Computed values

In the lab, ZnSnO3 (phase not stated) shows a band gap of 3.5 eV (1e+20 carriers per cm³). Calculations on ZnSnO3 [C2/m, no. 12] with HSE06@PBE yield a theoretical E_gap of 2.8 eV.
Calculations on RuNbO4 [Cmmm, no. 65] with DFT (PBEsol) yield a formation energy from the elements of -1.9 eV atom⁻¹.
Calculations on SnGe2Si7 [R3m, no. 160] with PET-OMat-S (machine-learned potential) yield a mean atomic volume of 22 A^3/atom.
With DFT (PBEsol), we obtain for Ni2SeO [P4/mmm, no. 123] a unit cell dimension a of 3.265 Å, a c-axis lattice parameter of 4.542 Å, a ρ_calc of 7.285 g/cc, an avg. NN distance rNN of 2.271 Å, a d_min(Se–first shell) of 2.271 Å and a d_max from Se to its first coordination shell of 2.308 Å.
With AM05, we obtain for Cu4GaVO8 [I-4m2, no. 119] a net spin moment of 0.2 μB/atom.
Calculations on Ba2SrSn3O9 [P4/mmm] with DFT (PBE) yield a softest optical mode frequency at q = 0 (negative if unstable) of 45.33 cm⁻¹.
Calculations on MoAg [Cmmm, no. 65] with DFT (PBE) yield a density of states within about 0.2 eV of the Fermi energy of 0.724 states/eV per atom and an average Fermi velocity of 5.423 10⁵ m/s.
With DFT (PBEsol), we obtain for TiTa2AlC2 [P3m1] (+3.38% shear strain between [11-20] and [0001]) a density of states within about 0.4 eV of the Fermi energy of 0.332 states/eV per atom, a strain energy Es of 7.570 meV/atom and a shear stress of 5.543 GPa.
Calculations on TiMoN2 [P-3m1, no. 164] with DFT (PBE) yield an average Fermi velocity of 3.357 10⁵ m/s.
Calculations on a 2D form of Ti2Sn2TeS3Se4 (lattice parameters set to Hf2Sn2TeS3Se4 values) with DFT (PBE) yield a theoretical E_gap of 0.2 eV.
With PET-OMAD-S (machine-learned potential), we obtain for AgCuCl2 [R3m, no. 160] (at 6 GPa) a mean atomic volume of 19 A^3/atom.
With DFT (PBEsol), we obtain for Cs3BrI2 [P4/mmm] (+1.5% biaxial strain in the (001) plane, other dimensions held) an avg. NN distance rNN of 3.850 Å, a d_min(Br–first shell) of 3.792 Å and a d_max from Br to its first coordination shell of 3.792 Å.
Calculations on MoTaSe4 [P-6m2] with PBE+D3(BJ) yield a ρ_calc of 8.007 g/cc, an avg. NN distance rNN of 2.560 Å, a unit cell dimension a of 3.352 Å, a c-axis lattice parameter of 12.64 Å and a ⟨dNN⟩ (Ta site, 6-fold coordination) of 2.580 Å.
With EAM (force field), we obtain for Mg7Zr [Fm-3m, no. 225] an isotropic shear modulus μ (Hill approximation) of 22.81 GPa, a Young's modulus (Voigt–Reuss–Hill average) of 59.76 GPa, an elastic stiffness c11 of 67.41 GPa, an elastic stiffness c12 of 45.00 GPa, an elastic stiffness c44 of 36.56 GPa and a VRH Poisson's ratio of 0.310.
Calculations on TiNiAl2 [I4/mmm, no. 139] (uniaxial [001] strain of +4.5%) with r2SCAN meta-GGA (remark: doubtful) yield a mean atomic volume of 14 A^3/atom.
Calculations on GaAlNAs [Cm, no. 8] (Cm configuration, 50% heteroatomic pairs) with PET-OMat-S (machine-learned potential) yield a formation energy from the elements of -0.5 eV atom⁻¹.
With DFT (PBE), we obtain for Li2TaNbO6 [R3, no. 146] a theoretical minimum vertical band gap of 3.418 eV.
With r2SCAN meta-GGA, we obtain for a 2D form of WMoSe4 an E_vac − E_CBM of 5.3 eV.
In the lab, Ba (Im-3m) shows a shear modulus of 4.9 GPa (bcc), a Young's modulus of 12.7 GPa (293 K, low reliability), a C11 of 12.6 GPa (single crystal) and a C12 of 8 GPa (single crystal). Calculations on Ba [Im-3m, no. 229] with r2SCAN+D4 yield a density of states within about 0.2 eV of the Fermi energy of 1.211 states/eV per atom, an average Fermi velocity of 4.020 10⁵ m/s, an isotropic shear modulus μ (Hill approximation) of 6.23 GPa, a Young's modulus (Voigt–Reuss–Hill average) of 15.06 GPa, an elastic stiffness c11 of 13.08 GPa and an elastic stiffness c12 of 6.43 GPa.
With rev-vdW-DF2, we obtain for Ge2Ga2O5 [P-3m1, no. 164] a unit cell dimension a of 3.104 Å, a c-axis lattice parameter of 12.83 Å, a ρ_calc of 5.660 g/cc, an avg. NN distance rNN of 2.133 Å, a d_min(O–first shell) of 1.922 Å and a d_max from O to its first coordination shell of 2.342 Å.
With DFT (PBEsol), we obtain for PdAuAg2 [Pmm2, no. 25] (-2% isotropic strain within the (001) plane) (remark: doubtful: the k-mesh, or the interpolation on it, may be too coarse) a density of states within about 0.2 eV of the Fermi energy of 0.300 states/eV per atom and an average Fermi velocity of 9.324 10⁵ m/s.
As measured, unstrained ZrN (NaCl type, Fm-3m) has a band gap of 0 eV (a metal, no gap). Calculations on cubic ZrN (+1% isotropic strain within the (001) plane) with revPBE+SOC yield a theoretical E_gap of 0.0 eV.
Measurements on unstrained Na2SrGeS4 (R3c) find a band gap of 3.8 eV (powder, optical absorption edge). Calculations on Na2SrGeS4 [I-42m, no. 121] (uniaxial [001] strain of -1.5%) with HSE06@PBE yield a theoretical minimum vertical band gap of 3.667 eV.
Measurements on AlN (F-43m) find a highest zone-centre phonon of 646 cm⁻¹ (film, infrared spectroscopic ellipsometry). Calculations on layered hexagonal AlN [P63/mmc, no. 194] with r2SCAN+D4 (remark: without LO-TO splitting) yield a top zone-centre optical mode of 711 cm⁻¹.